Calculated properties

Within r2SCAN+rVV10, CsSe2Yb (space group No. 194) is found to have a volume of 31.4 Å³/atom. Measurements on CsSe2Yb (P63/mmc) find a volume of 30.84 Å³/atom (153 K, diffraction).
Within DFT-r2SCAN, antiperovskite Li3OBr (space group Pm-3m) is found to have a volume of 12.3 Å³/atom. In the lab, Li3OBr (Pm-3m) shows a volume of 13.35 Å³/atom (diffraction).